{"compound": "hexagonal gallium monotelluride", "space_group": "P6₃/mmc, #194", "method": "N12-SX", "computed widest band gap in the vicinity of the Fermi level [eV]": 0.921, "computed E_gap (HOMO-LUMO) [eV]": 0.921, "experimental value": "GaTe (P63/mmc): smallest direct gap = 1.45 eV (film, optical transmission)"}
{"compound": "PtSc₆Se₅", "space_group": "C2/m, #12", "method": "PBEsol", "θD from the mean sound velocity [K]": 348.9}
{"compound": "LaRu₃Ta₂", "space_group": "P4/mmm, #123", "system": "(110) facet, 4.4 Å slab", "method": "PBEsol", "vacuum work function [eV]": 3.9}
{"compound": "In₂NSc₆", "space_group": "Fm-3m, #225", "system": "(111) facet, 10.3 Å slab", "method": "HISS", "remark": "doubtful: it includes the strain energy of another functional's geometry", "surface energy γ [J/m2]": 1.2}
{"compound": "AuInTe2", "space_group": "Pccm", "system": "sheet, 1 layer", "method": "TASK", "valence band maximum below the vacuum level [eV]": 5.8}
{"compound": "HfO₄V", "space_group": "Pmmm, #47", "system": "(001) facet, 10.0 Å slab", "method": "r²SCAN", "average distance from each atom to its closest neighbor [Å]": 1.901, "film thickness t from the outermost nuclear positions [Å]": 9.460, "minimum interatomic distance [Å]": 1.759}
{"compound": "N₇NbTi₄Zr₂", "space_group": "Immm, #71", "method": "SevenNet-l3i5 (machine-learned potential)", "Voigt–Reuss–Hill shear modulus [GPa]": 131.2, "Young's modulus (Voigt–Reuss–Hill average) [GPa]": 340.4, "νH": 0.297}
{"compound": "MgZn4S3Te2", "space_group": "R3m", "system": "(11-20) surface, 4.0 Å film", "method": "LDA", "valence band maximum below the vacuum level [eV]": 6.2}
{"compound": "Mg2SiO4", "space_group": "P-3m1", "method": "HSE06", "atomic volume [Å³ per atom]": 10, "experimental value": "Mg2SiO4 (Pnma): volume = 10.37 Å³/atom (298 K, diffraction)"}
{"compound": "rock-salt scandium monophosphide", "space_group": "Fm-3m, #225", "method": "optB88-vdW", "DOS within ~0.4 eV of EF [states/eV per atom]": 0.130}
{"compound": "In₄LaPd", "space_group": "Cmcm, #63", "system": "(110) facet, 4.4 Å slab", "method": "PBEsol", "surface energy γ [J/m2]": 1.0}
{"compound": "Ge₆SiSn₅", "space_group": "P1, #1", "system": "neutral germanium on the tin site (GeSn) (next to 1 Ge, 2 Si and 1 Sn), 24-atom host supercell, chemical potentials taken from the elemental phases", "method": "MACE-MPA-0 (machine-learned potential)", "E_f [eV]": 0.0}
{"compound": "O₆TiZr₂", "space_group": "P4₂/mnm, #136", "system": "(100) facet, 4.8 Å slab", "method": "r²SCAN", "computed Eg^dir [eV]": 4.223}
{"compound": "ordered LaTe₀.₇₅S₀.₂₅", "space_group": "R-3m, #166", "method": "HSE06", "DOS within ~0.2 eV of EF [states/eV per atom]": 0.476}
{"compound": "CoSiZr", "space_group": "Pnma, #62", "system": "silicon-site gallium (GaSi), 1 out of 8", "method": "HSEsol", "DOS within ~0.4 eV of EF [states/eV per atom]": 0.439}
{"compound": "Be₂MgSe₃", "space_group": "Cc, #9", "system": "(010) facet, 11.5 Å slab", "method": "revTPSS", "E_vac − E_CBM [eV]": 2.9}
{"compound": "cubic barium zirconium oxide", "space_group": "Pm-3m, #221", "system": "barium-site cesium (CsBa), 1 out of 8", "method": "MGGAC", "computed widest band gap in the vicinity of the Fermi level [eV]": 3.975, "computed E_gap (HOMO-LUMO) [eV]": 0.000, "experimental value": "undoped BaZrO3 (perovskite, Pm-3m): band gap = 5.0 eV (powder, optical spectroscopy)"}
{"compound": "LaY5Bi6", "space_group": "C2/m", "system": "(010) surface, 13.4 Å film", "method": "r²SCAN", "average distance from each atom to its closest neighbor [Å]": 3.121, "film thickness t from the outermost nuclear positions [Å]": 11.71, "minimum interatomic distance [Å]": 3.039}
{"compound": "Ni₂PtRu", "space_group": "P4/mmm, #123", "method": "mBEEF", "remark": "doubtful", "average Fermi velocity [10⁵ m/s]": 3.570}
{"compound": "DyNaSe₂", "space_group": "R-3m, #166", "method": "HSE06", "remark": "doubtful: the run may have ended in a false, metastable or unconverged electronic or spin state", "computed band gap Eg [eV]": 0.0}
{"compound": "Se₆Sn₂Zr", "space_group": "R-3, #148", "system": "2D sheet, 2-layer", "method": "LDA", "valence band maximum below the vacuum level [eV]": 6.2}
{"compound": "CrIr4", "space_group": "I4/m", "method": "PBEsol+DMFT", "long-time d-shell moment in the paramagnet (maximum over sites) [μ_B]": 0.717, "largest instantaneous d-electron local moment [μ_B]": 2.176, "quasiparticle mass renormalization": 1.307}
{"compound": "CrMo₂N₄Ru", "space_group": "P3m1, #156", "system": "(11-20) facet, 7.0 Å slab", "method": "r²SCAN", "average distance from each atom to its closest neighbor [Å]": 1.987, "film thickness t from the outermost nuclear positions [Å]": 5.867, "minimum interatomic distance [Å]": 1.858}
{"compound": "Ga₄SSeTe₂", "system": "neutral vacant gallium site (VGa) (site 6 of 8) in a sheet, 32-atom simulation cell", "method": "r2SCAN+D3(BJ)", "remark": "doubtful", "M_tot per cell [μ_B]": 0.333, "max. atomic spin moment ms [μ_B]": 0.081}